First-principles data

| formula | space group | system | functional | volume [Å³ per atom] | experiment |
|---|---|---|---|---|---|
| orthorhombic PdNiSn8 | C222 | - | DFT (PBE) | 24.8 | - |
| Nb4AsP3 | C2 | +2.4% uniaxial strain along [010] | DFT (PBE) | 16.6 | - |
| monoclinic titanium orthosilicate | P2 | - | DFT (PBE) | 16.7 | - |
| L12 PdAu3 | Pm-3m | - | SevenNet-l3i5 (machine-learned potential) | 17.4 | - |
| monoclinic zirconia | P2_1/c | - | PET-OMAD-S (machine-learned potential) | 11.6 | volume = 11.88 Å³/atom (diffraction) |
| tetragonal Cs2Pb2Cl3I3 | P-4m2 | - | DFT (PBEsol) | 42.6 | - |
| hexagonal GeSb4Te7 | P-3m1 | +2.4% biaxial strain in the (0001) plane | rVV10 | 33.8 | - |
| In2Ga4AlSb7 | Imm2 | - | PET-OMat-S+D3(BJ) (machine-learned potential) | 30.6 | - |
| cubic KLaHf2O6 | Fm-3m | at p = 3 GPa | r2SCAN meta-GGA | 13.7 | - |
| VNbO4 | Cmmm | - | DFT (PBEsol) | 10.8 | - |
| TiTaC2 | R-3m | +1.6% uniaxial strain along [1-100] | SevenNet-0 (machine-learned potential) | 10.8 | - |
| lonsdaleite (carbon) | P6_3/mmc | - | DFT (PBE) | 5.7 | volume = 5.56 Å³/atom (diffraction) |
| tetragonal Bi2CdS4 | I-42d | - | DFT-LDA | 25.3 | - |
| 3C-silicon carbide | F-43m | (001) in-plane biaxial strain of +0.5% | DFT (PBEsol) | 10.4 | unstrained SiC (F-43m): volume = 10.35 Å³/atom (diffraction) |
| tetragonal Cu4TiS4 | I-42m | at p = 20 GPa | MACE-MPA-0 (machine-learned potential) | 14.7 | - |
| orthorhombic ScGe2NbO6 | Amm2 | - | PET-MAD-S 1.6 (machine-learned potential) | 13.6 | - |